Computed values

Task: estimate the r2SCAN result for Ta3Au2N2 (P63/mmc).
Answer: net spin moment 0.0 μB per atom

Q: What does r2SCAN give for L21 VRu<sub>2</sub>Si (NM calculation)?
A: The ρ<sub>calc</sub> is 9.16 g/cm³, the atomization energy per atom is 6.08 eV/atom and the N(E<sub>F</sub>) is 1.235 per eV per atom.

Q: What does r2SCAN give for Gd<sub>8</sub>PbO<sub>13</sub> (P2<sub>1</sub>/m)?
A: The maximum local moment m<sub>max</sub> is 6.84 μB, the saturation magnetization is 0.00 T and the ferromagnetic stabilization energy relative to the lowest competing magnetic order is -4.2 meV per magnetic atom.

Q: What does r2SCAN give for a (101)-oriented surface of Zn<sub>2</sub>Ag<sub>2</sub>Sc<sub>3</sub> (Immm)?
A: The workfunction is 3.1 eV.

Task: estimate the r2SCAN result for Ti4Ir2C3 (P-3m1).
Answer: formation enthalpy -0.7 eV/atom

Q: What does HSE06 give for Mg<sub>2</sub>BaN<sub>2</sub> (P-3m1)?
A: The calculated E<sub>g</sub> (direct) is 2.29 eV and the calculated band gap in the presence of spin-orbit coupling is 1.93 eV.

Task: estimate the r2SCAN result for a (100)-oriented surface of ordered Li<sub>2</sub>Rh<sub>2</sub>Pd<sub>2</sub>Pt<sub>2</sub>Ge<sub>1.5</sub>Si<sub>1.5</sub> (C2/m).
Answer: r2SCAN E<sub>ads</sub>(CO<sub>2</sub>, molecular) -0.33 eV

Q: What does r2SCAN give for the (11-22) surface of Y5ZrN6 (P63/mmc)?
A: The surface energy σ is 2.1 J/m2.

Q: What does r2SCAN give for ordered Cd<sub>0.2</sub>Zn<sub>0.8</sub>Se (I-4)?
A: The shear modulus of elasticity is 26 GPa and the Young's modulus is 69 GPa.

Task: estimate the r2SCAN result for TiGa<sub>2</sub>RbSbO<sub>8</sub> (P4<sub>2</sub>/m).
Answer: volume per atom 12 Å³ per atom

Task: estimate the r2SCAN result for Au<sub>2</sub>Ti<sub>2</sub>C (R-3m).
Answer: formation enthalpy -0.7 eV/atom

Task: estimate the r2SCAN result for KAgV2O6 (C2/c).
Answer: net spin moment 0.0 μB per atom

Task: estimate the HSE06 result for SnZnRb<sub>2</sub>O<sub>4</sub> (Pca2<sub>1</sub>).
Answer: calculated E<sub>g</sub> (direct) 3.70 eV and calculated band gap in the presence of spin-orbit coupling 3.69 eV

Task: estimate the r2SCAN+U result for TiNi<sub>15</sub>HgSi<sub>7</sub>O<sub>32</sub> (Cm).
Answer: calculated bandgap 1.7 eV

Q: What does r2SCAN give for Au<sub>4</sub>Cu<sub>55</sub>Si<sub>7</sub> (P-1)?
A: The calculated bandgap is 0.0 eV.

Task: estimate the HSE06 result for orthorhombic GeS.
Answer: calculated E<sub>g</sub> (direct) 1.61 eV and calculated band gap in the presence of spin-orbit coupling 1.05 eV
In the lab, GeS (Pnma) shows a smallest direct gap of 1.6 eV (single crystal, room-temperature absorption) and a band gap of 1.6 eV.

Task: estimate the r2SCAN result for Ru8ZnGa23 (C2/m).
Answer: bulk elastic modulus 121 GPa

Task: estimate the HSE06 result for RuMo<sub>5</sub>Cs<sub>3</sub>Sb<sub>3</sub>Se<sub>3</sub> (Amm2).
Answer: calculated bandgap 0.6 eV

Q: What does r2SCAN give for interstitial H in NiAs-type MgTe (P63/mmc)?
A: The excess volume of the cell with one added H atom over the pristine cell is 5.8 Å3 and the change in total magnetic moment of the cell on adding one H atom is 0.00 μB.

Q: What does r2SCAN give for Sr9Y2Bi2Se9 (C2/m)?
A: The net spin moment is 0.0 μB per atom.

Task: estimate the r2SCAN+rVV10 result for Mo<sub>4</sub>PoTe<sub>7</sub> (P-3m1).
Answer: volume per atom 26 Å³ per atom

Q: What does PBEsol ΔSCF give for gadolinium aluminum garnet (Al<sub>5</sub>Gd<sub>3</sub>O<sub>12</sub>)?
A: The ΔE<sub>Stokes</sub>(Ce³⁺) is 0.29 eV.

Q: What does r2SCAN give for SnTiB<sub>2</sub>O<sub>3</sub>N<sub>2</sub> (P312)?
A: The ρ<sub>calc</sub> is 3.27 g/cm³, the decomposition energy (negative if stable) is 15 meV/atom and the atomization energy per atom is 6.29 eV/atom.

Q: What does HSE06 with spin-orbit coupling give for In<sub>7</sub>AsP<sub>6</sub> (I-4m2)?
A: The calculated bandgap is 1.2 eV.

Task: estimate the HSE06+D3 result for 9R-SiC (R3m).
Answer: calculated E<sub>g</sub> (direct) 4.47 eV and ρ<sub>calc</sub> 3.31 g/cm³
In the lab, SiC (6H, P63mc) shows a density of 3.21 g/cm³. In the lab, SiC (cubic, F-43m) shows a smallest direct gap of 6.0 eV (300 K).

Q: What does r2SCAN give for the (110) surface of ZnAl2SiN4 (I-42m)?
A: The surface energy σ is 2.4 J/m2.

Task: estimate the r2SCAN+rVV10 result for a (10-10)-oriented surface of Be<sub>3</sub>ZnTe<sub>4</sub> (P3m1).
Answer: surface energy σ 0.5 J/m2

Task: estimate the RPA on RPBE's orbitals, for r2SCAN's lowest face result for ordered Hf<sub>0.5</sub>Zr<sub>0.5</sub>C (I4<sub>1</sub>/amd).
Answer: RPA surface energy 2.06 J/m2

Q: What does r2SCAN give for CoNi<sub>3</sub>Te<sub>8</sub> (R-3m)?
A: The shear modulus of elasticity is 18 GPa and the Young's modulus is 47 GPa.

Task: estimate the r2SCAN result for a (10-11)-oriented surface of ZnCu<sub>2</sub>Ir (R3m).
Answer: surface energy σ 1.6 J/m2

Q: What does HSE06 give for InPO3 (P21)?
A: The calculated bandgap is 3.1 eV.

Q: What does HSE06 give for CuGa4As3S2 (I-4m2)?
A: The calculated E<sub>g</sub> (direct) is 1.17 eV and the calculated band gap in the presence of spin-orbit coupling is 1.12 eV.